Co2RhTi3 (P4/mmm) | MVS | calculated energy band gap 0.0 eV
Cu6IrPt (P4/mmm) | PBEsol | bulk modulus K 208 GPa
Ga3AlP2Sb2 (R3m), +2.4% uniaxial strain along [11-20], other dimensions held | r2SCAN | E(ε) − E(0) 4.801 meV/atom | stress along the uniaxial loading direction (positive for tension) 2.622 GPa
CdCu2O4Si (C2/m) | HSE06 (remark: without LO-TO splitting) | ω_max(Γ) 780 cm⁻¹
AsNSr6 (C2/m) | HSE06 | density of states N(E) averaged over approximately E_F ± 0.2 eV 0.650 states/eV per atom
FeLa2Ru2Si6Y (C2) | PBEsol | average volume per atom 18 Å³ per atom
Ca3PbSn2Te6 (C2/m), (001) biaxial strain, ε = -0.5% | r2SCAN+SOC (remark: doubtful: the gap is so narrow that the bands may be crossed or inverted) | calculated minimum direct band gap 0.100 eV
CdMg2Se4Zn (P3m1) | PBEsol+D3(BJ) | hole effective mass (harmonic mean over directions) 0.411 m_0
Mg2Pb2S5Sn (R3m), ε = +2.4% along [0001], all other strain components zero | MACE-MPA-0 (machine-learned potential) | E(ε) − E(0) 4.154 meV/atom | stress along the uniaxial loading direction (positive for tension) 2.397 GPa
MnP-type palladium monosilicide, (100) biaxial strain, ε = -3.6% | r2SCAN | softest optical mode frequency at q = 0 (negative if unstable) 91.50 cm⁻¹
AgAs2AuBa2 (P-6m2) | OFR2 | density of states N(E) averaged over approximately E_F ± 0.2 eV 0.026 states/eV per atom
orthorhombic-II hafnium oxide, +2.4% biaxial strain parallel to (001), zero out-of-plane strain | r2SCAN+SOC | calculated minimum direct band gap 3.929 eV; vs observed: unstrained HfO2 (monoclinic, P21/c): smallest direct gap = 5.61 eV (powder, 300 K, diffuse reflectance)
MnMo2Al3 (Cmmm) | MS1 (remark: not the ground state; doubtful: it includes the strain energy of another functional's geometry) | formation energy -0.1 eV/atom
SiSe2 (Ibam) | r2SCAN+D3(BJ) (remark: doubtful: it relaxed to a cell whose proportions differ from the given one's by over 8%) | average volume per atom 28 Å³ per atom; vs observed: volume = 28.28 Å³/atom (diffraction)
MgRh5 (R32) | r2SCAN | formation energy -0.1 eV/atom
BeLiO4V (I-4), +2.25% biaxial strain parallel to (100), zero out-of-plane strain | HSE06+BSE | binding energy E_b of the lowest-energy direct exciton 2.204 eV | E_opt (first bright exciton) 3.461 eV | refractive index at 589 nm including excitonic effects 1.946